Ga₂SbBi in P4̄m2, tetragonal by LDA => volume 29 Å³/atom
BaRuAs in P4/nmm, tetragonal by BEEF-vdW => formation energy -0.6 eV/atom
PtSi₂ in Pnnm, orthorhombic by HSE06 => density of states within about 0.2 eV of the Fermi level 0.262 states/eV per atom, shear modulus (Hill average) 86.61 GPa, Young's modulus (Hill average) 222.6 GPa, Poisson's ratio (Hill average) 0.285, longitudinal speed of sound in a polycrystal 5.710 km/s, transverse speed of sound in a polycrystal 3.132 km/s
PdNi3 in I4/mmm by r²SCAN+rVV10 => net magnetic moment 0.7 μB/atom; vs observed: Ni0.75Pd0.25 (alloy, Fm-3m): saturation moment per atom = 0.59 μB
Al₂B₂NAs₃ in Amm2, orthorhombic by AM05 => calculated band gap 0.0 eV
L12 TiCo₃, biaxially strained by +3% in the (110) plane, cell otherwise fixed by LDA => density of states within about 0.2 eV of the Fermi level 1.466 states/eV per atom, mean Fermi velocity 2.282 10⁵ m/s, spin polarisation near the Fermi level -12.10 %, largest spin moment on one atom 0.156 μB
Ba₃Ti₂O₇ in Imm2, orthorhombic by rSCAN => mean electron effective mass 0.93 m_e
tetragonal BaCoS₂ by MS-PBEl => net magnetic moment 0.5 μB/atom
Co4Pt5Cu in P4/mmm, +2% biaxial strain in the (001) plane by MACE-MPA-0 (machine-learned potential) => energy relative to the unstrained cell 8.653 meV/atom, mean in-plane stress, positive in tension 4.901 GPa
Au2MoO4 in Fd-3m by PBEsol => formation energy -0.7 eV/atom
inverse Heusler Ti2FeGa in F-43m, -1.2% uniaxial strain along [111] by TM => calculated band gap 0.0 eV
Mg2Sc3MnS8 in R-3m, at 1 GPa by HSE06 => net magnetic moment 0.3 μB/atom